Computed values

compound & symmetry & case & method & remark & RI & birefringence & observed \\
\hline
rock-salt potassium iodide & - & using r2SCAN+D4 cell and atomic positions & DFT-r2SCAN & of the electrons alone, at long wavelengths & 1.66 & 0.000 & refractive index = 1.63 (infrared optical material) \\
orthorhombic bismuth niobate & - & - & HSEsol & of the electrons alone, at long wavelengths & 2.29 & 0.0666 & - \\
wolframite-type MgMoO4 & P2/c & - & HSEsol & of the electrons alone, at long wavelengths & 2.06 & 0.219 & MgMoO4 (C2/m): refractive index = 1.83 (powder, at 589 nm, middle principal value, grain immersion in white light) \\
MgGa₂S₄ (magnesium thiogallate) & No. 15 & r2SCAN-optimized structure & r2SCAN with independent particles and r2SCAN's gap, at long wavelengths & - & 2.36 & 0.0610 & - \\
cubic indium oxide & - & - & r2SCAN0 & of the electrons alone, at long wavelengths & 1.95 & 0.000 & refractive index = 2.08 (cubic, Tl2O3 type, at 589.3 nm) \\
8H hexagonal perovskite LiBa₄Ta₃O₁₂ & - & using r2SCAN+D4 cell and atomic positions & DFT-r2SCAN & of the electrons alone, at long wavelengths & 2.08 & 0.0624 & - \\
CoTa2O6 & P42/mnm & on the r2SCAN+D3 structure & DFT-HSE06 & on the structure from r²SCAN+D3, of the electrons alone, at long wavelengths & 2.19 & 0.0743 & - \\
LiF & Fm-3m & on the r2SCAN structure & r2SCAN with independent particles and r2SCAN's gap, at 589 nm & - & 1.41 & 0.000 & refractive index = 1.3832 (at 1500 nm, 296.75 K) \\
fluorite calcium fluoride & - & using r2SCAN+D4 cell and atomic positions & DFT-r2SCAN & of the electrons alone, at long wavelengths & 1.48 & 0.000 & refractive index = 1.434 (fluorspar, at 589 nm); CaF2 (Fm-3m): size of the birefringence = 0.0025 (evaporated film, from columnar microstructure, optic axis normal to film) \\
CdCl2-type cobalt chloride & No. 166 & - & PBE+U & of the electrons alone, at long wavelengths & 1.78 & 0.341 & refractive index = 1.51 (at 630 nm) \\
NdAlO3 & R-3c & - & r2SCAN+D3 & of the electrons alone, at long wavelengths & 2.06 & 0.0271 & - \\
Sr₂CuO₂Cl₂ (strontium copper oxychloride) & No. 139 & r2SCAN-optimized structure & r2SCAN with independent particles and G0W0's gap, at long wavelengths & - & 2.12 & 0.368 & - \\
MgTa₂O₆ (magnesium tantalate) & No. 136 & - & BLYP & of the electrons alone, at long wavelengths & 2.25 & 0.107 & refractive index = 2.18 (along c, direct focusing in a polarizing microscope) \\
celestine (SrSO4) & Pnma & - & BLYP & of the electrons alone, at long wavelengths & 1.64 & 0.00945 & refractive index = 1.6237 (celestite, at 589 nm), size of the birefringence = 0.009 (celestite, single crystal, at 589 nm) \\
monteponite (cadmium oxide) & - & - & r2SCAN+D3 & of the electrons alone, at long wavelengths & 2.40 & 0.000 & refractive index = 2.49 (at 671 nm, lithium light) \\
chalcopyrite cadmium germanium phosphide & No. 122 & r2SCAN-optimized structure & DFT-PBEsol & on the structure from r²SCAN, of the electrons alone, at long wavelengths & 3.60 & 0.0437 & refractive index = 3.15 (chalcopyrite, at 10600 nm), size of the birefringence = 0.0551 (at 850 nm, optically positive, prism) \\
olivine-type lithium magnesium phosphate & - & - & PBE0 & of the electrons alone, at long wavelengths & 1.59 & 0.0175 & - \\
CdCl2-type nickel iodide & - & - & RPBE & of the electrons alone, at long wavelengths & 2.38 & 1.02 & - \\
monazite samarium phosphate & - & using r2SCAN+D4 cell and atomic positions & DFT-r2SCAN & of the electrons alone, at long wavelengths & 1.82 & 0.0661 & - \\
NaCl-type tin telluride & - & - & DFT-HSE06 & of the electrons alone, at long wavelengths & 6.62 & 0.000 & refractive index = 6.5 (at 1000 nm, 298 K) \\
InP (indium phosphide) & - & - & revPBE+D3 & of the electrons alone, at long wavelengths & 3.26 & 0.000 & refractive index = 3.1 \\
CoGa2O4 & Imma & - & HSE06+D3 & of the electrons alone, at long wavelengths & 1.97 & 0.0194 & CoGa2O4 (spinel, Fd-3m): refractive index = 2.212 (single crystal, at 300 nm, ellipsometry) \\
CaCuP2O7 & P21/c & - & DFT (LDA) & of the electrons alone, at long wavelengths & 1.95 & 0.219 & - \\
calcite-type magnesium carbonate & - & - & DFT-PBE & of the electrons alone, at long wavelengths & 1.66 & 0.194 & refractive index = 1.65 (magnesite, orientation-averaged, visible, relative to air), size of the birefringence = 0.191 (magnesite, at 589 nm) \\
M-fergusonite samarium niobate & - & - & r2SCANh & of the electrons alone, at long wavelengths & 2.07 & 0.101 & - \\
wurtzite beryllium oxide & - & r2SCAN-optimized structure & DFT-HSE06 & on the structure from r²SCAN, of the electrons alone, at long wavelengths & 1.71 & 0.0158 & refractive index = 1.73 (wurtzite, at 589 nm, 293 K), size of the birefringence = 0.014 (single crystal) \\
tetragonal potassium azide & No. 140 & r2SCAN-optimized structure & r2SCAN with independent particles and HSE06's gap, at 589 nm & - & 1.77 & 0.457 & size of the birefringence = 0.14 (at 589 nm, approximate value) \\
BaLa2ZnO5 & I4/mcm & on the r2SCAN+D4 structure & DFT-r2SCAN & of the electrons alone, at long wavelengths & 2.11 & 0.0292 & - \\
LiGaO₂ (lithium gallate) & No. 33 & using r2SCAN+D4 cell and atomic positions & DFT-r2SCAN & of the electrons alone, at long wavelengths & 1.76 & 0.0313 & refractive index = 1.7626 (single crystal, at 580 nm, middle principal value) \\
chalcopyrite-type zinc silicon phosphide & - & structure from r2SCAN with the rVV10 vdW correction & DFT-r2SCAN & of the electrons alone, at long wavelengths & 3.08 & 0.0149 & refractive index = 3.06 (at 900 nm, in the basal plane, 300 K), size of the birefringence = 0.007 (at 2066 nm, 300 K) \\
diamond-cubic Ge & Fd-3m & on the r2SCAN+D4 structure & DFT-r2SCAN & of the electrons alone, at long wavelengths & 4.12 & 0.000 & refractive index = 4 (rounded) \\
dolomite (calcium magnesium carbonate) & - & - & DFT (LDA) & of the electrons alone, at long wavelengths & 1.69 & 0.190 & refractive index = 1.6 (dolomite, powder, at 589 nm, average over orientations), size of the birefringence = 0.179 (dolomite, at 589 nm, uniaxial negative) \\